Computed values

Task: estimate the GGA-PBEsol result for W<sub>4</sub>Ta [#12].
Answer: volume per atom 16 A^3/atom

Task: estimate the r2SCAN+D3(BJ) result for TiZrHf<sub>2</sub>S<sub>2</sub>Se<sub>6</sub> [#8] ((100) biaxial strain, ε = -0.75%) (remark: doubtful: the gap is so narrow that the bands may be crossed or inverted).
Answer: theoretical E<sub>gap</sub> 0.1 eV

Q: What does GGA-PBEsol give for HgLi<sub>2</sub>SiTe<sub>4</sub> [#121]?
A: The single-crystal elastic constant C33 is 35.18 GPa, the single-crystal elastic constant C44 is 7.68 GPa, the VRH Poisson's ratio is 0.353, the v<sub>L</sub> (polycrystal) is 2.839 km/s, the polycrystalline shear wave velocity is 1.354 km/s and the Debye temperature from elastic constants is 146.3 K.

Q: What does GGA-PBEsol give for tetragonal PTO?
A: The crystallographic density D<sub>x</sub> is 7.997 g/cm³, the average nearest-neighbor distance is 1.999 Å, the cell parameter a is 3.875 Å, the c-axis lattice parameter is 4.190 Å and the shortest distance between lead and a neighbouring atom is 2.509 Å.
When it is measured, the density is 7.9 g/cm³ (single crystal) and a = 3.896, c = 4.144 Å (tetragonal perovskite, 298 K).

Task: estimate the r2SCAN+D3(BJ) result for CsCl-type cesium auride (+2.4% strain along [001], no Poisson relaxation) (remark: doubtful).
Answer: average electron effective mass 0.26 m0

Task: estimate the GGA-PBEsol result for ScGa2AlO6 [R3].
Answer: average electron effective mass 0.37 m0

Task: estimate the GGA-PBE result for a freestanding sheet of NbSSe.
Answer: average nearest-neighbor distance 2.524 Å, vertical distance between the top and bottom atoms 3.233 Å, cell parameter a 3.410 Å and avg. NN distance at the Nb site (6 neighbors) 2.549 Å

Q: What does HSE06@PBE give for Li<sub>3</sub>Te<sub>4</sub>TaO<sub>12</sub> [#1] ((001) biaxial strain, ε = -2.25%)?
A: The theoretical E<sub>gap</sub> is 4.2 eV.

Task: estimate the GGA-PBEsol result for ordered AlAs<sub>0.5</sub>Sb<sub>0.5</sub> [#21].
Answer: lowest ω<sub>opt</sub>(Γ) (< 0 if imaginary) 66.86 cm-1

Q: What does r2SCAN+D3(BJ) give for Pt<sub>4</sub>SSe<sub>4</sub>Te<sub>3</sub> [#6] ([010], [001] shear strain component = +2.4%)?
A: The strain energy per atom is 1.205 meV atom⁻¹ and the shear stress is 0.727 GPa.

Q: What does EAM (force field) give for AuPdCoFe [#47]?
A: The volume per atom is 14 A^3/atom.

Q: What does r²SCAN give for MnLi<sub>2</sub>N<sub>2</sub> [#164] (remark: without LO-TO splitting)?
A: The ω<sub>max</sub>(Γ) is 688 cm-1.

Task: estimate the DFT-LDA result for a freestanding sheet of ReMoS<sub>4</sub> (-1.5% equibiaxial in-plane strain).
Answer: mean density of states in a window of roughly ±0.2 eV centred on E<sub>F</sub> 0.455 states/eV per atom, strain energy per atom 4.534 meV atom⁻¹ and mean in-plane stress (σ<sub>xx</sub> + σ<sub>yy</sub>)/2 (negative in compression) -2.069 N/m

Task: estimate the PBE+D3(BJ) result for ZrSSe [#12].
Answer: polycrystalline shear modulus in the Voigt-Reuss-Hill approximation 26.32 GPa and Young's modulus (Voigt–Reuss–Hill average) 63.90 GPa

Q: What does rigid-ion Morse (force field) give for ZnMg<sub>6</sub>O<sub>7</sub> [#166] (uniaxial strain ε = -1% along [11-20])?
A: The volume per atom is 9 A^3/atom.

Q: What does r²SCAN give for WSnO<sub>5</sub> [#31] (P = 3 GPa)?
A: The volume per atom is 14 A^3/atom.

Q: What does GFN1-xTB (tight binding) give for GeSi13 [R3m] (-2% uniaxial strain along [1-100])?
A: The volume per atom is 22 A^3/atom.

Task: estimate the RPBE result for rock-salt lithium bromide [#225].
Answer: polycrystalline shear modulus in the Voigt-Reuss-Hill approximation 12.75 GPa, Young's modulus (Voigt–Reuss–Hill average) 32.22 GPa, single-crystal elastic constant C11 32.67 GPa, single-crystal elastic constant C12 17.76 GPa and single-crystal elastic constant C44 18.26 GPa
Experiment gives it a shear modulus of 14.7 GPa (rock salt, 300 K, Hill average of single-crystal elastic constants, ultrasonic pulse), a Young's modulus of 37.67 GPa (NaCl structure, polycrystal, 298 K, Voigt-Reuss-Hill average of single-crystal constants, from single-crystal elastic constants), a C11 of 39.4 GPa (300 K), a C12 of 18.8 GPa (single crystal, 298 K) and a C44 of 19.1 GPa (rock salt, single crystal).

Task: estimate the PBE+D3(BJ) result for TiZrSe<sub>2</sub>S<sub>2</sub> [#156] ((0001) biaxial strain, ε<sub>∥</sub> = +1%, ε<sub>⊥</sub> = 0).
Answer: average nearest-neighbor distance 2.559 Å, shortest center-to-vertex distance in the Zr coordination polyhedron 2.547 Å and maximum first-shell Zr–neighbour separation r<sub>max</sub> 2.662 Å

Task: estimate the DFT-LDA result for NbW2Mo3 [C2/m] (+1.6% biaxial strain in the (001) plane, other dimensions held).
Answer: theoretical E<sub>gap</sub> 0.0 eV

Q: What does GGA-PBEsol give for Hf<sub>2</sub>ScKO<sub>6</sub> [#123] (remark: without LO-TO splitting)?
A: The ω<sub>max</sub>(Γ) is 863 cm-1.

Task: estimate the GGA-PBE result for cubic PbZrO3 [Pm-3m].
Answer: theoretical minimum direct band gap 2.404 eV

Q: What does GGA-PBEsol give for MnFePtNi [Pmmm] (+1% biaxial strain in the (100) plane) (remark: not the ground state)?
A: The cell parameter a is 3.586 Å, the unit cell dimension b is 3.665 Å, the c-axis lattice parameter is 3.709 Å, the crystallographic density D<sub>x</sub> is 12.42 g/cm³, the average nearest-neighbor distance is 2.564 Å and the shortest center-to-vertex distance in the Fe coordination polyhedron is 2.564 Å.

Q: What does GGA-PBEsol give for Al<sub>4</sub>Ba [#139]?
A: The lowest ω<sub>opt</sub>(Γ) (< 0 if imaginary) is 77.90 cm-1.